Calculations on Na2SrMnCl6 (R3, #146) with r2SCAN+U+rVV10 yield an electron DOS effective mass of 4.6 mₑ, an electron effective density of states (Nc) at 300 K of 2.5e+20 per cm³, an energy of the next same-spin conduction band above the lowest conduction band of 0.01 eV, an energy offset to the CBM of the other spin channel of 0.06 eV, a mh* of 9.4 mₑ and a mdh* of 11 mₑ.
With r2SCAN+rVV10, we obtain for C6H8Br2O2S (P-1, #2) a n(S 3p) per atom summed over filled states of 1.7, an occupied S 3p band centre relative to the VBM of -6.33 eV, a n(Br 4p) per atom summed over filled states of 5.1 and an occupied Br 4p band centre relative to the VBM of -1.48 eV.
With HSE06, we obtain for lithium formate monohydrate (CH3LiO3) a calculated E_gap of 7.22 eV.
Calculations on La3SbO4Cl4 (Pmm2) with HSE06 yield a calculated Eg (direct) of 4.76 eV, a calculated E_gap with SO coupling of 4.66 eV and a calculated lowest direct energy gap with spin–orbit effects of 4.72 eV.
With r2SCAN, we obtain for IrAgZn6 (Pmm2, #25) an average Bader charge of Ir of -1.13 e, an average Bader charge of Ag of -0.39 e and an average Bader charge of Zn of 0.25 e.
With r2SCAN, we obtain for RhInSn (F-43m, #216) a n(Rh 4d) per atom summed over filled states of 8.5, an occupied Rh 4d band centre relative to EF of -2.43 eV, a n(In 5s) per atom summed over filled states of 1.1, an occupied In 5s band centre relative to EF of -6.04 eV, a n(In 5p) per atom summed over filled states of 1.9 and an occupied In 5p band centre relative to EF of -3.70 eV.
With r2SCAN+rVV10, we obtain for C13H14FIN2 (P-1, #2) an electron DOS effective mass of 8.9 mₑ, an electron effective density of states (Nc) at 300 K of 6.7e+20 per cm³, a splitting between the lowest and second-lowest conduction bands of 0.06 eV, a mh* of 28 mₑ, a mdh* of 13 mₑ and a valence-band effective DOS at 300 K of 1.2e+21 per cm³.
With r2SCAN, we obtain for U3Au3Sn4 (I-43d, #220) a n(Sn 5s) per atom summed over filled states of 1.4, an occupied Sn 5s band centre relative to EF of -7.27 eV, a n(Sn 5p) per atom summed over filled states of 2.7 and an occupied Sn 5p band centre relative to EF of -2.49 eV.
With r2SCAN, we obtain for BaLa3 (P4/mmm) a shortest La–La bond length of 3.70 Å and a shortest Ba–Ba bond length of 3.83 Å.
With r2SCAN, we obtain for TaPt3Al2 (P4/mmm, #123) an average interband ε₂ between 800 and 2500 nm of 33.
With r2SCAN, we obtain for NbCo4Ga3 (R-3m, #166) a DOS at the Fermi level of 0.38 per eV per atom.
With r2SCAN+rVV10, we obtain for Na4Ca2SnP4 (Cc) a CBM effective mass of 0.33 mₑ.
With r2SCAN, we obtain for Ta6RhSn (Pm-3, #200) a calculated E_gap with SO coupling of 0.00 eV.
With r2SCAN, we obtain for Ba20PtRu11O48 (Pm, #6) a magnetization M of 0.00 μB/atom.
Calculations on Sc6AlSi2 (Immm) with r2SCAN yield a PDOS(EF) of scandium 3d orbitals per eV per atom of Sc of 0.86, a PDOS(EF) of aluminum 3p orbitals per eV per atom of Al of 0.12 and a PDOS(EF) of silicon 3p orbitals per eV per atom of Si of 0.12.
With r2SCAN, we obtain for Rb2RhF6 (P-3m1) an electron DOS effective mass of 14 mₑ, an electron effective density of states (Nc) at 300 K of 1.3e+21 per cm³, an energy of the next same-spin conduction band above the lowest conduction band of 2.19 eV, a mh* of 19 mₑ, a mdh* of 20 mₑ and a valence-band effective DOS at 300 K of 2.2e+21 per cm³.
Calculations on Y4Co3Ni (Pmm2, #25) with r2SCAN yield an atomic volume of 20.7 Å³/atom.
Calculations on La3GeTe2 (C2/c, #15) with r2SCAN+rVV10 yield a calculated E_gap with SO coupling of 0.00 eV.
Calculations on NiSn2F6 (C2/c) with r2SCAN+U yield an energy separation to the next valence band of the same spin of 0.06 eV.
With r2SCAN+rVV10, we obtain for Y6RuBr10 (P-1) an electric field gradient Vzz at Ru of -21.3 ×10²¹ V/m², an EFG asymmetry parameter η at the Ru site of 0.13, a magnitude of the Ru quadrupole coupling constant of 237 MHz and a highest Ru NQR frequency of 70.9 MHz.
With r2SCAN, we obtain for Ba3Pt7B2 (R-3m, #166) a formation enthalpy of -0.76 eV per atom.
With HSE06, we obtain for Pb2FeIrO8 (Cmmm, #65) a calculated Eg (direct) of 1.44 eV.
With r2SCAN, we obtain for NiAs-type cobalt arsenide (remark: metallic, and in good metals electrons carry most of the heat) a B/G of 1.72, a longitudinal sound velocity of 5.63 km s⁻¹, a transverse elastic wave velocity vt of 3.22 km s⁻¹, a vm of 3.58 km s⁻¹, a θ_Debye of 447 K and a lower limit of lattice thermal conductivity of 1.2 W/m-K. Experimentally, CoAs (orthorhombic MnP-type, Pnma) has a Debye temperature of 397 K (single crystal, calorimetric, heat capacity).
With r2SCAN, we obtain for Sc2OSe2 (Ibam) an electric field gradient Vzz at Sc of -2.71 ×10²¹ V/m², an EFG asymmetry parameter η at the Sc site of 0.67, a magnitude of the Sc quadrupole coupling constant of 14.4 MHz, a highest Sc NQR frequency of 2.95 MHz, an electric field gradient Vzz at O of 0.91 ×10²¹ V/m² and an EFG asymmetry parameter η at the O site of 0.65.